Q: What does MACE-MPA-0 (machine-learned potential) give for C substituting for N in w-BN in P63mc (1 in 36)?
A: The ΔE_sub is 2.9 eV.

Task: estimate the r²SCAN+rVV10 result for a (001) slab of Fe (elemental iron) in No. 225 (8.5 Å film) (remark: doubtful).
Answer: work function φ 5.0 eV
In experiments on Fe (Im-3m), the work function is 4.67 eV ((001) face).

Task: estimate the GGA-PBEsol result for NaTl-type ZnLi (111) (10.5 Å film).
Answer: surface energy per unit area 1.6 J/m^2

Task: estimate the r²SCAN result for rock-salt strontium monoselenide.
Answer: conduction-band effective mass 0.39 m₀

Task: estimate the HSE06@PBE result for zinc-blende carborundum (110) (12.3 Å film, hydrogen-capped).
Answer: calculated band gap 2.7 eV
When bulk SiC (3C, F-43m) is measured, the band gap is 2.2 eV (298 K).

Task: estimate the GGA-PBEsol result for a neutral missing rhodium atom (V_Rh) in L21 TiRh2Mn (32-atom cell, from the pure elements).
Answer: defect formation enthalpy ΔH_f 2.1 eV

Q: What does optB88-vdW give for Sb substituting for Mo in MoSSe in P-3m1 (under -3% of biaxial strain in the (0001) plane (on the ordered crystal's own axes), 1 in 8) (remark: doubtful: it includes the strain energy of another functional's geometry)?
A: The ΔE_sub is 6.4 eV.

Task: estimate the r²SCAN result for rutile ruthenia (100) (8.9 Å film).
Answer: work function φ 5.8 eV
Experimentally, RuO2 (P42/mnm) has a work function of 4.9 eV.

Q: What does PET-OMat-S (machine-learned potential) give for L12 scandium trialuminide in No. 221?
A: The mean atomic volume is 17 A^3/atom.

Task: estimate the GGA-PBE result for ScYAlN3 in Cc.
Answer: mean nearest-neighbour (NN) distance of yttrium for a coordination number of 4 2.308 angstrom

Q: What does r²SCAN give for Si2GeC in No. 115?
A: The density of states N(E) averaged over approximately E_F ± 0.4 eV is 0.117 states/eV per atom and the highest Gamma-point phonon wavenumber of the calculated cell is 613.9 1/cm.

Task: estimate the PBE+D3(BJ) result for a sheet of CdCl2 in P-4m2 (5 layers).
Answer: conduction-band effective mass 0.39 m₀

Q: What does GW (G₀W₀@PBE) give for K2AlF5 (dipotassium pentafluoroaluminate) in No. 123?
A: The calculated band gap is 10.6 eV.

Task: estimate the PET-OMat-S (machine-learned potential) result for AlB4As5 (11-20) in No. 160 (7.0 Å film).
Answer: surface energy per unit area 0.9 J/m^2

Task: estimate the WC result for ZnSiN2 (zinc silicon nitride) in No. 156.
Answer: calculated largest energy gap near the Fermi level 0.666 eV and calculated highest occupied to lowest unoccupied eigenvalue gap 0.666 eV

Q: What does r²SCAN give for a neutral antimony-on-aluminum antisite defect (Sb_Al) (site 4 of 4) in gallium aluminum antimonide GaAl2Sb3 in No. 156 (36-atom cell) (remark: doubtful)?
A: The total spin magnetic moment of the cell is 0.123 Bohr magnetons and the maximum atom-resolved spin moment is 0.018 Bohr magnetons.